With r²SCANh, we obtain for rock-salt thulium monotelluride (4f electrons treated as valence) a lattice constant a of 6.328 Å. Experimentally, it has a = 6.338 Å (diffraction).